r2SCAN+rVV10 run on Ba2Cu2S3 [No. 12] finished: incompressibility = 50 GPa
r2SCAN+rVV10 run on BaAgSn3 [No. 107] finished: magnetization M = 0.00 μB/atom
r2SCAN+rVV10 run on NaHoO2 [No. 15] finished: mass per unit volume = 6.93 g/cm3, decomposition energy ΔE_d (compound minus competing phases) = -133 meV atom⁻¹
r2SCAN meta-GGA run on ScRuZn2 [No. 225] finished: magnetization M = 0.00 μB/atom
r2SCAN meta-GGA run on Cs6CdSe4 [No. 186] finished: ion-clamped dielectric constant (r²SCAN) = 3.83
r2SCAN+rVV10 run on In2TeSe [No. 164] finished: incompressibility = 26 GPa
r2SCAN meta-GGA run on HgZnGe2As4 [No. 82], (211) surface finished: E_surf = 0.60 J m-2
RPBE run on ScVO4 [Cmcm], (011) surface finished: RPBE ΔE_ads(*H) = 0.30 eV
r2SCAN meta-GGA run on Ti3VMo [No. 11], (100) surface finished: WF = 3.59 eV
r2SCAN+rVV10 run on HfGaGe [No. 63] finished: magnetization M = 0.00 μB/atom
r2SCAN meta-GGA run on Mg2CdZnSe4 [I-42m] finished: mass per unit volume = 4.34 g/cm3, decomposition energy ΔE_d (compound minus competing phases) = 10 meV atom⁻¹, atomisation energy per atom = 3.14 eV atom⁻¹
r2SCAN meta-GGA run on Ba3Ni2O6 [I4/mmm] finished: shear elastic modulus = 51 GPa, modulus of elasticity = 131 GPa
r2SCAN meta-GGA run on SrGe(PO4)2 [C2/c] finished: volume per atom = 12.3 A^3/atom; vs expt.: volume = 12.17 Å³/atom (293 K, diffraction)
r2SCAN meta-GGA run on Ni5Zn2Si [No. 65], (221) surface, spin-restricted finished: WF = 4.95 eV
HSE06 hybrid DFT run on Mg2In2Te5 [No. 164] finished: calculated band gap = 1.08 eV
r2SCAN meta-GGA run on K2AgP [No. 63] finished: mass per unit volume = 3.21 g/cm3, decomposition energy ΔE_d (compound minus competing phases) = -42 meV atom⁻¹, atomisation energy per atom = 2.44 eV atom⁻¹
r2SCAN+rVV10 run on Li2CaSiO4 [No. 31] finished: calculated band gap = 5.79 eV
r2SCAN meta-GGA run on orthorhombic Y3Ge5 finished: mass per unit volume = 6.08 g/cm3, decomposition energy ΔE_d (compound minus competing phases) = 0 meV atom⁻¹, atomisation energy per atom = 4.74 eV atom⁻¹, D(E_F) = 0.35 per eV per atom
r2SCAN+U run on Li3CuO3 [No. 136] finished: elongation of the Wulff shape = 1, Wulff shape flatness = 1.82, fraction of the Wulff shape covered by the predominant {hkl} family = 59 %, ⟨γ⟩_Wulff = 0.86 J m-2, E_form (5 nm NP) = -1.567 eV atom⁻¹
r2SCAN+rVV10 run on Ni7Si3 [C2/m] finished: formation energy = -0.47 eV atom⁻¹
r2SCAN meta-GGA run on full-Heusler Ni2MnSb finished: incompressibility = 149 GPa
r2SCAN meta-GGA run on O3-NaRhO2 finished: magnetization M = 0.00 μB/atom
r2SCAN+rVV10 run on NbAl31Bi16Sb16 [C2], (11-1) surface finished: E_surf = 0.66 J m-2
r2SCAN+rVV10 run on CaAl2O4 [P21/m], (010) surface finished: ionization potential (IP) = 5.63 eV
r2SCAN meta-GGA run on Ni25Si9N [No. 143], spin-restricted finished: volume per atom = 10.6 A^3/atom
r2SCAN meta-GGA run on SrIrIn2 [No. 63] finished: γ (most stable face and termination) = 0.71 J m-2
r2SCAN meta-GGA run on Li4Pd3Ga [R-3m], (01-12) surface finished: E_surf = 1.05 J m-2
r2SCAN+rVV10 run on Hg2SnSiAs4 [No. 82], (103) surface finished: E_surf = 0.66 J m-2
r2SCAN+rVV10 run on RbAg2CuTe2 [C2/m] finished: volume per atom = 27.0 A^3/atom
r2SCAN meta-GGA run on TcFe3Al2 [No. 65] finished: magnetization M = 0.00 μB/atom
r2SCAN meta-GGA run on Ba5Bi3O [No. 62] finished: incompressibility = 27 GPa
r2SCAN meta-GGA run on Ti8CN7 [No. 225] finished: product of bulk resistivity and electron mean free path = 8.8 10⁻¹⁶ Ω m², resistivity times electron mean free path along the axis where the product is smallest = 8.8 10⁻¹⁶ Ω m², highest ρλ among the transport axes = 8.8 10⁻¹⁶ Ω m², transport spin polarization (negative if minority spins dominate) = 0.00 %